Y2CrO5 (space group Pnma), (110) surface
functional: r²SCAN
surface energy: 1.02 J/m^2

Ti4B4CO (space group R3m, no. 160)
functional: r²SCAN
electrical resistivity due to phonon scattering at 300 K in the direction of highest conductivity, calculated with r²SCAN: 14.65 micro-ohm cm
ρ_max/ρ_min over crystal directions in r2SCAN: 2.69
Ziman resistivity ρe-ph at T = 77 K: 0.76 micro-ohm cm
temperature coefficient of resistivity (TCR) due to electron-phonon scattering at 300 K, calculated with r2SCAN: 0.483 % per K
electron transport lifetime τtr at 300 K (Drude model, r2SCAN): 20.8 fs
unscreened plasma frequency ωp from the r²SCAN functional: 3.57 eV

Sn2TaSe2 (space group P63/mmc)
functional: r²SCAN
ratio of the second-largest to the largest principal plasma energy: 1
flat-surface solar absorptance: 34 %
visible light transmittance of a film 10 nm thick: 38 %
localised surface plasmon Q factor (−ε1/ε2) for 633 nm light: 0.56
reflectance R at λ = 633 nm: 65 %
difference in reflectivity between polarization directions at a wavelength of 633 nm: 25 points

monoclinic WO2 (space group P21/c), (010) surface
functional: r²SCAN
remark: perhaps lowered by a distortion
surface energy: 2.88 J/m^2

rubidium copper oxide (RbCuO) (space group I4/mmm, no. 139), temperature: 300
functional: Boltzmann equation in the hybrid HSE06
mean phonon thermal conductivity at 300 K from Boltzmann transport with the HSE06 hybrid functional: 1.47 W m⁻¹ K⁻¹
min. principal κL (300 K, BTE, HSE06): 1.45 W m⁻¹ K⁻¹
κph anisotropy ratio (max/min, 300 K, HSE06-BTE): 1.03
mean frequency-normalised phonon linewidth at 300 K from HSE06 Boltzmann transport: 4.10 %
proportion of lattice thermal conductivity due to interband phonon tunnelling at 300 K (Boltzmann transport, HSE06): 11.95 %

ScHfTa2Nb2O3N7 (space group Cm)
functional: r2SCAN with the gap of HSE06, with independent particles
imaginary part of the film's refractive index at 248 nm: 1.50
Re(ñ) of the film at 248 nm: 2.93

sodium nickel oxide (NaNi4O5) (space group R-3m, no. 166), double counting: following, bands: r2scan, kelvin: 600
functional: r2SCAN+DMFT at 600 K
resistivity change with the assumed scattering rate scaled by 0.1: 10 %
paramagnetic-state electron thermal conductivity at 600 K from dynamical mean-field theory: 2.0 W m⁻¹ K⁻¹

nickel germanide (Ni3Ge) (space group P63/mmc, no. 194)
functional: r²SCAN
dω/dP of the highest-frequency Γ-point mode: 3.13 cm⁻¹ per GPa
Grüneisen constant of the highest-wavenumber vibration at the Brillouin zone centre: 2.20
pressure-induced shift rate of the highest-frequency Raman peak: 3.16 cm⁻¹ per GPa
lowest mode Grüneisen parameter among Γ-point phonons above 50 cm⁻¹: 1.66
bulk modulus under hydrostatic pressure: 218 GPa
maximum zone-center phonon frequency without the nonanalytic correction: 310 1/cm

strontium silver oxide (Sr2AgO3) (space group Cmcm, no. 63)
functional: r2SCAN+rVV10
average volume per atom: 15.4 Å³ per atom

(01-12)-oriented Sc2O2S surface (space group P-3m1, no. 164)
functional: r²SCAN
surface energy: 0.97 J/m^2

TlCuThTe3 (space group Cmcm)
functional: HSE06
calculated VBM–CBM gap: 1.59 eV

palladium platinum sulfide (PdPtS2) (space group Pmmm, no. 47)
functional: r²SCAN
ΔEf: -0.50 eV atom⁻¹

ErCo2B2C (space group I4/mmm, no. 139)
functional: r²SCAN
ΔEf: -0.45 eV atom⁻¹

lanthanum titanium oxide (La4Ti3O12) (space group P31c, no. 159)
functional: r2SCANh
average volume per atom: 12.6 Å³ per atom
measured: La4Ti3O12 (R-3): volume 12.33 Å³/atom (diffraction)

HgSiSb2 (space group I-42d)
functional: r²SCAN
ΔEf: 0.11 eV atom⁻¹

indium telluride (InTe) (space group P63/mmc, no. 194), temperature: 600, bands: hse06, carriers: holes, doping: 19
functional: r2SCAN's bands fitted to HSE06's (with spin-orbit coupling)
HSE06+SOC band gap of the bands used: 0.70 eV

intermetallic Ca2AgBi (space group Fm-3m, no. 225)
functional: r2SCAN+rVV10
remark: without spin-orbit coupling
calculated VBM–CBM gap: 0.00 eV

Bi2O2(SO4) (space group C2/c, no. 15)
functional: r²SCAN
volumetric mass density: 7.69 g/cm^3
formation energy with respect to competing phases: -46 meV per atom
E_coh: 4.18 eV atom⁻¹

Li3Ti4NbO12 (space group R3), temperature: 300
functional: Boltzmann equation in the hybrid HSE06
average lattice thermal conductivity at 300 K (HSE06): 1.9 W m⁻¹ K⁻¹
min. principal κL (300 K, BTE, HSE06): 1.89 W m⁻¹ K⁻¹
κph anisotropy ratio (max/min, 300 K, HSE06-BTE): 1.06
mean frequency-normalised phonon linewidth at 300 K from HSE06 Boltzmann transport: 6.55 %
proportion of lattice thermal conductivity due to interband phonon tunnelling at 300 K (Boltzmann transport, HSE06): 54.95 %

(10-14)-oriented ordered Sc0.5Al0.5N surface (space group R-3m, no. 166)
functional: r2SCAN+rVV10
valence band maximum below the vacuum level: 4.18 eV

lanthanum nickel carbide (LaNiC) (space group P42/mmc, no. 131)
functional: r²SCAN
average volume per atom: 17.3 Å³ per atom

tungsten molybdenum oxide (WMo2O6) (space group P42/mnm, no. 136)
functional: r2SCAN+U with independent particles and r2SCAN+U's gap, at long wavelengths
independent-particle birefringence Δn in the long-wavelength limit: 0.048
independent-particle refractive index in the long-wavelength limit: 2.62

zirconium nickel aluminum silicide (ZrNi2Al4Si) (space group I4/mmm, no. 139), (116) slab, NM calculation
functional: r2SCAN+rVV10
workfunction: 4.27 eV

lithium tin telluride (Li3SnTe) (space group P4/nmm, no. 129)
functional: PBEsol
volumetric mass density: 4.13 g/cm^3
formation energy with respect to competing phases: 54 meV per atom
N(EF): 0.15 per eV per atom

intermetallic MnFeNi6 (space group I4/mmm, no. 139)
functional: phonons alone in PBEsol, with the spins held in order, at 300 K
phonon-limited electron MFP at 300 K: 42.6 nm
ρph(300 K): 3.63 micro-ohm cm

LiScZr4Pt4Sn5 (space group R3m, no. 160)
functional: r²SCAN
average volume per atom: 21.5 Å³ per atom

hR6-CaSi2
functional: r2SCAN+rVV10
volumetric mass density: 2.46 g/cm^3
formation energy with respect to competing phases: -16 meV per atom
E_coh: 4.39 eV atom⁻¹
N(EF): 0.15 per eV per atom
measured: density 2.5 g/cm³ (C12)

bismuth manganese gallium oxide (BiMnGaO5) (space group Pbam, no. 55)
functional: r2SCAN+U
K0: 175 GPa

barium selenide (BaSe2) (space group C2/c, no. 15)
functional: r2SCAN+rVV10
volumetric mass density: 4.96 g/cm^3
formation energy with respect to competing phases: 11 meV per atom
E_coh: 4.18 eV atom⁻¹
measured: density 4.94 g/cm³ (ThC2 type, X-ray diffraction)

bismuth vanadium oxide (BiVO3) (space group P21/c, no. 14), double counting: following, bands: r2scan, kelvin: 600, wavelength: 633
functional: r2SCAN+DMFT at 600 K with no U on the anions
remark: as a metal, which may be false
energy gap of the paramagnetic state in the DFT+DMFT calculation of optical properties: 0.0 eV
R(633 nm) from DMFT: 24 %
DMFT absorption coefficient at 633 nm: 10.5 per μm
ratio of DMFT to DFT optical spectral weight up to 0.5 eV: 2 %
solar absorptivity of the planar metal surface from dynamical mean-field theory: 75 %
T_vis of a 10 nm metal film from DMFT: 70 %

Tl2InGaTe4 (space group P4/nbm)
functional: Boltzmann equation in r2SCAN+rVV10
ratio of coherence conductivity κc to total lattice thermal conductivity κL at 300 K (BTE with the r2SCAN functional): 18.98 %
r2SCAN Boltzmann-transport lattice thermal conductivity anisotropy (highest/lowest direction) at 300 K: 3.07
smallest eigenvalue of the κL tensor at 300 K (r2SCAN-BTE): 0.25 W m⁻¹ K⁻¹
⟨Γ/ω⟩ (phonon BTE, r2SCAN, 300 K): 6.54 %
isotropic average of the lattice thermal conductivity tensor at 300 K (Boltzmann transport, r2SCAN meta-GGA): 0.43 W m⁻¹ K⁻¹

thallium niobium selenide (TlNbSe3) (space group Cmc21, no. 36)
functional: r2SCAN+rVV10
K0: 33 GPa